When dimolybdenum nitride (Mo2N) (I4_1/amd, #141) is calculated with OFR2, the C33 is 417 GPa, the C44 is 46.2 GPa and the C66 is 156 GPa.
We ran LAK on magnesite (magnesium carbonate) and found that its C33 is 169 GPa, its C44 is 60.6 GPa and its C66 is 99.2 GPa. Experiment gives it a C33 of 156 GPa (ultrasonic), a C44 of 59.7 GPa (Brillouin spectroscopy) and a C66 of 93 GPa (Brillouin scattering).
When C2CeNi (Amm2, #38) is calculated with BLYP, the C33 is 199 GPa, the C44 is 88.8 GPa and the C66 is 54.3 GPa.
We ran optB86b-vdW on zinc blende aluminum monophosphide and found that its C33 is 127 GPa, its C44 is 61.3 GPa and its C66 is 61.3 GPa.
When C15 cerium dialuminide is calculated with optB86b-vdW, the C33 is 160 GPa, the C44 is 41.0 GPa and the C66 is 41.0 GPa.
When galena (lead monosulfide) is calculated with optB88-vdW, the C33 is 136 GPa, the C44 is 19.2 GPa and the C66 is 19.2 GPa. When it is measured, the C44 is 25 GPa (galena, single crystal, 298 K).
When half-Heusler zirconium nickel stannide is calculated with LDA, the C33 is 276 GPa, the C44 is 75.4 GPa and the C66 is 75.4 GPa.
When perovskite potassium trifluoronickelate (Pm-3m, #221) is calculated with revTPSS, the C33 is 159 GPa, the C44 is 34.8 GPa and the C66 is 34.8 GPa.
When barium boride (BaB6) (Pm-3m, #221) is calculated with r2SCAN+rVV10, the C33 is 402 GPa, the C44 is 116 GPa and the C66 is 116 GPa.
We ran r2SCAN0 on thallium arsenic selenide (Tl3AsSe3) (R3m, #160) and found that its C33 is 23.9 GPa, its C44 is 6.3 GPa and its C66 is 6.5 GPa. As measured, it has a C33 of 37.2 GPa (acoustic velocity) and a C44 of 8.15 GPa (acoustic velocity).
When Ca3Cr2O12Si3 garnet is calculated with r²SCAN, the C33 is 313 GPa, the C44 is 86.4 GPa and the C66 is 86.4 GPa. Experimentally, it has a C44 of 84 GPa (uvarovite, garnet, single crystal, 298 K).
We ran BLYP on copper (Cu) (Fm-3m, #225) and found that its C33 is 144 GPa, its C44 is 53.5 GPa and its C66 is 53.5 GPa. Experiment gives it a C44 of 75.7 GPa (fcc) and a C66 of 75.2 GPa (single crystal).
When rock salt palladium monohydride is calculated with optB86b-vdW, the C33 is 215 GPa, the C44 is 60.9 GPa and the C66 is 60.9 GPa.
When Ca5(PO4)3F (P63/m) is calculated with PBE, the C33 is 165 GPa, the C44 is 30.9 GPa and the C66 is 44.8 GPa. Experiment gives Ca5(PO4)3F (P63/m) a C33 of 185.7 GPa (ultrasonic), a C44 of 42.8 GPa (by ultrasound, on a single crystal) and a C66 of 49.5 GPa (fluorapatite, sonic velocity).
We ran PBEsol on Ca3Fe2Si3O12 (Ia-3d) and found that its C33 is 262 GPa, its C44 is 75.1 GPa and its C66 is 75.1 GPa. In the lab, Ca3Fe2Si3O12 (Ia-3d) shows a C44 of 85 GPa (andradite, garnet, single crystal, 298 K, 96 mol% andradite).
When zinc-blende InP (F-43m) is calculated with vdW-DF-cx, the C33 is 91.6 GPa, the C44 is 41.6 GPa and the C66 is 41.6 GPa. In the lab, it shows a C44 of 46 GPa (cubic ZnS structure).